Calculated properties

Compound; Symmetry; System; Method; Remark; Result; experimental value
intermetallic Fe2RuGa; Fm-3m; -; GGA-PBE; -; "DOS near E_F (about ±0.2 eV) 1.049 states/eV per atom; mean Fermi velocity ⟨v_F⟩ 2.304 10⁵ m/s; spin polarisation in the vicinity of the Fermi level -39.55 %; largest local spin magnetic moment μ_spin 2.143 Bohr magnetons"; -
gallium indium oxide GaInO3; R32; -; MACE-MPA-0 (machine-learned potential); -; mean atomic volume 11.6 A^3/atom; GaInO3 (P63/mmc): volume = 11.42 Å³/atom (diffraction)
rhombohedral BaTiO3; R3m; +2% biaxial strain in the (0001) plane, other dimensions held; rigid-ion Morse (force field); doubtful; "E_strain 12.43 meV/atom; mean in-plane stress (negative in compression) 7.413 GPa"; -
intermetallic Ti2MnCo; P4/mmm; -; SevenNet-l3i5 (machine-learned potential); -; enthalpy of formation -0.46 eV per atom; -
KSrCO3F; P-6m2; uniaxial [0001] strain of +4.5%, laterally clamped; PBE+D3(BJ)-ATM; -; static k value 11.6; -
ordered AlAs0.5Sb0.5; R3m; uniaxial [0001] strain of -3%; GGA-PBEsol; -; mean atomic volume 25.6 A^3/atom; -
CoPd; R-3m; -; revPBE; -; magnetic moment per atom 1.07 μB per atom; CoPd (alloy, Fm-3m): saturation moment per atom = 1.165 μB (magnetic induction)
B2NP; P3m1; +3% uniaxial strain along [0001]; GFN1-xTB (tight binding); -; mean atomic volume 9.2 A^3/atom; -
CdMgCl4; -; sheet, +1.6% biaxial strain in its plane; RPBE; -; ionization energy 8.08 eV; -
intermetallic AgZn; P4/mmm; relaxed from Cmmm; rSCAN; doubtful; mean Fermi velocity ⟨v_F⟩ 14.72 10⁵ m/s; -
intermetallic MnFeCoNi5; Pmm2; (001) biaxial strain, ε = -0.5%; MEAM (force field); -; "E_strain 0.443 meV/atom; mean in-plane stress (negative in compression) -1.273 GPa"; -
Si-I; -; under 3 GPa; GFN1-xTB (tight binding); -; "G_Hill 48.10 GPa; E_VRH 125.0 GPa; C11 149.4 GPa; C12 80.62 GPa; C44 60.21 GPa; Poisson's ratio (Hill) 0.299"; "Si (Fd-3m) at ambient pressure: shear modulus = 66.5 GPa, Young's modulus = 169 GPa (single crystal, bulk crystal), C11 = 165.7 GPa (single crystal, 293 K, ultrasonic), C44 = 80.36 GPa; Si (cubic, Fd-3m) at ambient pressure: Poisson's ratio = 0.28; Si (diamond, Fd-3m) at ambient pressure: C12 = 63.9 GPa (300 K)"
Hf2ZrSi3N8; P1; -; MACE-MPA-0 (machine-learned potential); -; enthalpy of formation -1.14 eV per atom; -
Pt2SeTe3; C2/m; -; GGA-PBEsol; -; "DOS near E_F (about ±0.4 eV) 0.341 states/eV per atom; energy difference ΔE with respect to the Cm ordered configuration -2.738 meV/atom"; -
TiAlC2; P4/mmm; -; LDA; -; enthalpy of formation -0.10 eV per atom; -
Ba3Si6N2O12; P-3; uniaxial [1-100] strain of +2%, laterally clamped; PET-MAD-S 1.6 (machine-learned potential); -; "E_strain 2.719 meV/atom; uniaxial stress (tension positive) 3.097 GPa"; -